Calculated properties

rhombohedral perovskite LaAlO<sub>3</sub>, biaxial ε<sub>∥</sub> = +1.6%, (10-10) plane; PET-MAD-S 1.6 (machine-learned potential); mean κ<sub>lat</sub> (T = 300 K): 8.290 W/(m·K); 300 K lattice thermal conductivity (LTC) transverse to the c axis: 7.785 W/(m·K); c-axis lattice thermal conductivity at 300 K: 9.299 W/(m·K); average lattice thermal conductivity of the isotopically pure crystal at 300 K: 8.296 W/(m·K) [experiment: unstrained LaAlO3 (R-3c): thermal conductivity 0.32 W/(cm K) (single crystal, substrate at superconducting YBCO bolometer operating temperature), thermal conductivity 11.5 W/(m K) (295 K, dc heated bar)]
Si<sub>7</sub>C (#121), at 10 GPa; PET-OMat-S (machine-learned potential); mean κ<sub>lat</sub> (T = 300 K): 79.66 W/(m·K); 300 K lattice thermal conductivity (LTC) transverse to the c axis: 85.39 W/(m·K); c-axis lattice thermal conductivity at 300 K: 68.20 W/(m·K); average lattice thermal conductivity of the isotopically pure crystal at 300 K: 83.44 W/(m·K)